DFT results

Compound, Space group, System, Theory, Remark, Result, measured
tetragonal Cd₂HgTe₃, I4̄m2, -2.4% (001) biaxial strain, WC, -, average volume per atom 33.4 Å^3/atom, -
cubic Sr₃AsBi, Pm3̄m, -, PBEsol+D3(BJ), -, average volume per atom 37.3 Å^3/atom, -
trigonal CaCrMoO₆, P312, -, MACE-MPA-0 (machine-learned potential), -, average volume per atom 13.0 Å^3/atom, -
tetragonal HfTiMoN₃, I4mm, -, GGA-PBEsol, "doubtful: the k-mesh, or the interpolation on it, may be too coarse", average DOS within approximately ±0.2 eV of the Fermi level 0.400 states/eV per atom, -
trigonal InGaAlSb₃, P3m1, -, LDA (VWN), -, calculated band gap 0.00 eV, -
orthorhombic HfTiZr₂S₈, C222, +1.5% (100) biaxial strain, PET-OMat-S (machine-learned potential), -, E_strain 1.994 meV atom⁻¹; mean in-plane stress σ_∥ (positive = tensile) 0.908 GPa, -
brookite TiO₂, Pbca, -, PET-OMAD-S (machine-learned potential), -, average volume per atom 10.6 Å^3/atom, volume 10.72 Å³/atom (diffraction)
tetragonal Y₂ScInN₄, I4̄m2, -, PW91, -, hole conductivity effective mass (directional harmonic mean) 0.429 mₑ, -
Sn2Ge5Si, Aem2, -, LDA, -, energy relative to the I4̄ ordering 6.784 meV atom⁻¹, -
InAl3As4, R3m, -, GGA-PBE, -, CBM effective mass 0.07 mₑ, -
trigonal MgGeN₂, P3m1, uniaxial strain ε = -1.6% along [0001], GGA-PBE, -, average volume per atom 12.2 Å^3/atom, -
GeAl2SnO6, R3, -, BLYP, -, hole conductivity effective mass (directional harmonic mean) 1.913 mₑ, -
Al4TeSeS2, P3m1, on the lattice of Ga4TeSeS2, PBE+D3(BJ), -, average nearest-neighbor distance 2.447 Å; mean distance between the aluminum site and the 4 closest atoms 2.478 Å, -
wurtzite InSb, P6₃mc, -, GGA-PBEsol, -, average volume per atom 34.2 Å^3/atom, InSb (F-43m): volume 33.98 Å³/atom (diffraction)
Ta3MoSe6, R3, -, r²SCAN, doubtful: it includes the strain energy of another functional's geometry, formation energy per atom -0.58 eV per atom, -
hexagonal DyTbNi₂Sb₂, P6₃/mmc, -, GGA-PBE, -, formation energy per atom -0.82 eV per atom, -
corundum-type In₂O₃, -, -, r²SCAN, -, calculated minimum direct band gap 1.815 eV, "In2O3 (cubic, Ia-3): band gap 2.8 eV (direct)"
AsAlO3, R3m, at 6 GPa, GW (G₀W₀@PBE), -, calculated minimum direct band gap 6.207 eV, -
monoclinic ordered GaSb₀.₅As₀.₅, C2/m, -, rSCAN, doubtful: the gap is so narrow that the bands may be crossed or inverted, calculated minimum direct band gap 0.338 eV, "GaSb0.5As0.5 (alloy, F-43m): band gap 0.81 eV"
trigonal HfSi₃C₂Ge₂, P3m1, under an applied pressure of 12 GPa, GGA-PBE, -, average volume per atom 13.9 Å^3/atom, -
tetragonal CaMgHf₂P₄, P4/mmm, -, WC, -, calculated band gap 0.00 eV, -
monoclinic PbSi₂N₄, P2₁/m, -, RPBE, doubtful: it includes the strain energy of another functional's geometry, formation energy per atom -0.07 eV per atom, -
cubic CoZr₃O₄F₆, Fm3̄m, -, PBE+U, -, "calculated E_g sampled on the k-grid (possibly larger than the full-zone gap, set to 0 when less than 0.1 eV) 2.65 eV", -
monoclinic RuNiSi₂, P2₁, uniaxial strain ε = -3% along [001], GGA-PBEsol, -, E_strain 9.572 meV atom⁻¹; longitudinal stress in uniaxial tension (+) or compression (−) -8.622 GPa, -